DFT-HSE06 predicts that Mg4ZnGa (P4/mmm, #123) has a DOS within ~0.2 eV of E_F of 0.304 states/eV per atom.
DFT-PBEsol gives an Al substitutional on Hg (Al(Hg)) (7-fold site) in CsHg (P-1, #2) (sublattice concentration 1/16) a DOS within ~0.4 eV of E_F of 0.701 states/eV per atom.
HISS predicts that the (100) surface of ZrTaSi (P4/nmm, #129) (9.5 Å thick film) has a calculated band-gap energy of 0.00 eV.
r2SCAN+rVV10 gives the (010) surface of sodium nickel dioxide (P21/c, #14) (13.5 Å thick film) an electron affinity χ of 3.82 eV.
PET-OMat-S (machine-learned potential) predicts that the (100) surface of CdZn2SeTe2 (I-4m2) (4.3 Å film) has a surface energy of 0.17 J/m^2.
SevenNet-l3i5 (machine-learned potential) gives CuSn2GaO4 (C2/m, #12) an isotropic shear modulus μ (Hill approximation) of 30.50 GPa, a modulus of elasticity (Hill average) of 78.07 GPa, a Poisson's ratio ν_H in the Hill approximation of 0.280, a v_L (polycrystal) of 4.082 km s⁻¹, a polycrystalline transverse sound velocity of 2.257 km s⁻¹ and a Debye characteristic temperature from elastic data of 303.1 K.
rev-vdW-DF2 predicts that a Se substitutional on Te (Se(Te)) (6-fold site) in Te4O9 (R-3, #148) (sublattice concentration 1/8) has a calculated largest energy gap near the Fermi level of 1.731 eV and a calculated ε(lowest unoccupied) − ε(highest occupied) of 1.731 eV.
DFT-PBEsol predicts that Sc substituting for Ag in AgBC4N4 (P-43m) (1 in 4) has a total spin magnetic moment of the cell of 2 μ_B and a largest local spin magnetic moment μ_spin of 0.519 μ_B.
r2SCAN+SOC gives the neutral La vacancy (V(La)) (site 2 of 3) in SrMg6La5 (C2/m, #12) (24-site supercell) a DOS within ~0.4 eV of E_F of 1.088 states/eV per atom.
DFT-r2SCAN gives the (100) surface of NiAlNO (P4/nmm, #129) (5.3 Å thick film) a DOS within ~0.2 eV of E_F of 0.162 states/eV per atom, a spin polarisation of the electronic states near the Fermi level of 85.97 % and a largest local spin magnetic moment μ_spin of 0.732 μ_B.
DFT-HSE06 predicts that In2Al3PAs4 (Cm, #8) has a calculated minimum vertical band gap of 1.824 eV.
DFT-r2SCAN predicts that neutral C at an interstitial site (C(i)) in La3SnO2 (I4/mmm, #139) (30-site supercell) has a DOS within ~0.4 eV of E_F of 0.309 states/eV per atom.
DFT-HSE06 predicts that the neutral Si vacancy (V(Si)) in beta-potassium silyl (40-site supercell) has a calculated largest energy gap near the Fermi level of 2.383 eV and a calculated ε(lowest unoccupied) − ε(highest occupied) of 2.383 eV.
DFT-r2SCAN gives an Ag substitutional on Ni (Ag(Ni)) (5-fold site) in Sr2MnNi3Ge4 (C222, #21) (sublattice concentration 1/9) a substitution energy of 0.61 eV.
DFT-PBEsol predicts that the (10-10) surface of IrCo5 (P-62m, #189) (3.8 Å thick film) has a mean nearest-neighbor separation of 2.364 Å, a vertical distance between the film's topmost and bottommost nuclei of 2.360 Å and a min. internuclear distance of 2.325 Å.
DFT-HSE06 gives K2NaIrH6 (Fm-3m, #225) an E_f of -0.44 eV/atom.
DFT-r2SCAN predicts that neutral Pd on the Tl site (Pd(Tl)) in YPdTl (P31m, #157) (27-atom host supercell, chemical potentials taken from the elemental phases) has a formation energy of -0.12 eV.
optPBE-vdW gives the (10-11) surface of Pd2AuSn4 (R-3m) (3.7 Å film) a DOS within ~0.2 eV of E_F of 0.728 states/eV per atom.
HSE06+D3(BJ) predicts that HfSnS2Te2 (P3m1, #156) has a DOS within ~0.4 eV of E_F of 0.188 states/eV per atom.
DFT-PBEsol predicts that MgNi2In (P63/mmc, #194) (remark: without LO-TO splitting) has an ω_max(Γ) of 320 cm-1.
PET-OMAD-S+D3(BJ) (machine-learned potential) predicts that the (11-20) surface of KBiSSe (R3m, #160) (4.2 Å thick film) has a surface energy of 0.49 J/m^2.
r2SCAN+SOC gives AgCu2GaTe4 (Amm2) a DOS within ~0.4 eV of E_F of 0.470 states/eV per atom.
DFT-HSE06 predicts that the (110) surface of Pb2SeTe (P2/m) (11.5 Å film) has an electron affinity χ of 3.93 eV.
DFT-PBEsol gives CsRbCaH4 (Cmcm, #63) a volume of 21.5 Å³ per atom.
DFT-r2SCAN predicts that hexagonal Ti3Sn has a DOS within ~0.2 eV of E_F of 1.028 states/eV per atom.
DFT-HSE06 gives CdAs2 (I4122) a calculated largest energy gap near the Fermi level of 0.929 eV and a calculated ε(lowest unoccupied) − ε(highest occupied) of 0.929 eV. In the lab, CdAs2 (I4122) shows a band gap of 1.0 eV (298 K).
BEEF-vdW predicts that Sr6Zn5Al (Cmmm, #65) has a DOS within ~0.4 eV of E_F of 0.711 states/eV per atom.
DFT-r2SCAN gives B2 VRu a volume of 13.3 Å³ per atom. Experimentally, it has a volume of 13.50 Å³/atom (diffraction).
DFT-PBEsol predicts that neutral Sb on the Cd site (Sb(Cd)) in CsKCd2Sb2 (P-3m1, #164) (24-atom host supercell, chemical potentials taken from the elemental phases) has a formation energy of 0.85 eV.
DFT-HSE06 predicts that Ca3Zn4 (Immm, #71) (remark: doubtful: it includes the strain energy of another functional's geometry) has an E_f of -0.20 eV/atom.
TASK predicts that Sr3ZrAl2O9 (P-3m1, #164) has a DOS within ~0.4 eV of E_F of 0.544 states/eV per atom.
DFT-HSE06 gives the (010) surface of TiTaMo4 (Cmmm, #65) (19.1 Å thick film) a WF of 3.95 eV.